DFT results

[PBEsol] hafnium carbide (HfC) (R3m, rhombohedral), -1.2% biaxial strain in the (11-20) plane: energy relative to the unstrained cell = 1.587 meV/atom, mean in-plane stress, positive in tension = -1.181 GPa
[rigid-ion Morse (force field)] B-type scandium oxide, +3% uniaxial strain along [001]: volume = 11.5 Å³ per atom; vs observed: unstrained Sc2O3 (Ia-3): volume 11.80 Å³/atom (diffraction)
[PBE] TiAl2 (Cmmm, orthorhombic), -1.2% uniaxial strain along [100]: longest distance from Ti to its first shell of neighbours = 2.999 Å, mean transverse strain = 0.308 %
[MACE-MPA-0 (machine-learned potential)] CrMnV2O8 (C2/m, monoclinic), -0.5% biaxial strain in the (001) plane: volume = 12.6 Å³ per atom
[LDA] ScCu2InO4 (C2/m) (remark: doubtful): hole mass (harmonic mean over directions) = 3.368 m_e
[PBEsol] ditantalum boride (Ta2B) (I4/mcm, tetragonal): volume = 13.4 Å³ per atom; vs observed: volume 13.56 Å³/atom (diffraction)
[PBE] InGa2PAs2 (Imm2, orthorhombic), -3% biaxial strain in the (001) plane, other dimensions held: electron effective mass = 0.06 electron masses
[LDA] Sc2Ge2Te5 (P-3m1, trigonal): lowest optical phonon at the zone centre (negative if imaginary) = 38.67 cm⁻¹
[PBE] Ni6BGa2 (P-62m, hexagonal): volume = 11.0 Å³ per atom
[LDA] Bi2Se2Te, two-dimensional structure: electron effective mass = 0.09 electron masses
[PBE+D3(BJ)] W4S5Se3 (Cm), Cm order with 50% unlike pairs: volume = 18.3 Å³ per atom
[PET-OMat-S (machine-learned potential)] Li7Ag2N3 (R-3m, rhombohedral), +3.6% shear strain between [1-100] and [0001]: energy relative to the unstrained cell = 1.056 meV/atom, shear stress = 0.807 GPa
[PBE] La2FeTl10 (I4/mmm): formation energy = 0.05 eV per atom
[PBE] Bi3AsSe6, two-dimensional structure, +1.2% uniaxial strain along a shortest lattice vector: lattice constant a = 4.131 Å, lattice constant b = 7.109 Å, mean distance to the nearest neighbour = 2.791 Å, height between the outermost atoms = 6.972 Å, shortest distance from As to its first shell of neighbours = 2.492 Å, longest distance from As to its first shell of neighbours = 3.175 Å
[PBEsol] PbSnTe2 (Pmma, orthorhombic), +0.5% biaxial strain in the (001) plane: volume = 32.7 Å³ per atom
[PBEsol] NbBGe2 (R3m, rhombohedral), on the lattice of VBGe2: mean distance to the nearest neighbour = 2.307 Å, mean distance from the Nb site to its 3 nearest neighbours = 2.233 Å
[MACE-MPA-0 (machine-learned potential)] ordered In0.25Al0.75P0.5As0.5 (Pmm2, orthorhombic), +3% biaxial strain in the (010) plane: volume = 24.2 Å³ per atom
[PET-OMat-S+D3(BJ) (machine-learned potential)] NaTaN2 (R-3m), +1.5% biaxial strain in the (0001) plane: energy relative to the unstrained cell = 7.925 meV/atom, mean in-plane stress, positive in tension = 7.038 GPa
[PBE] germanium monosulfide (GeS), two-dimensional structure, on the lattice of GeSe: ionization energy = 5.25 eV
[revPBE] LaNiAl3 (I4mm): volume = 19.8 Å³ per atom
[GFN1-xTB (tight binding)] ordered W0.25Mo0.75S2 (P-6m2, hexagonal), -2.4% biaxial strain in the (0001) plane, other dimensions held (remark: doubtful: it relaxed to a cell whose proportions differ from the given one's by over 8%): computed smallest direct gap = 1.210 eV
[PBE] Si4Ge2CSn (P3m1, trigonal), P3m1 order with 23% unlike pairs: energy relative to the P3m1 order with 31% unlike pairs = -205.0 meV/atom
[PET-MAD-S 1.6 (machine-learned potential)] RhPtAl2 (P4/mmm, tetragonal), -0.75% biaxial strain in the (001) plane: volume = 13.8 Å³ per atom
[PET-MAD-S 1.6 (machine-learned potential)] perovskite-type rubidium niobate (Amm2, orthorhombic), +1% biaxial strain in the (001) plane: energy relative to the unstrained cell = 2.328 meV/atom, mean in-plane stress, positive in tension = 2.642 GPa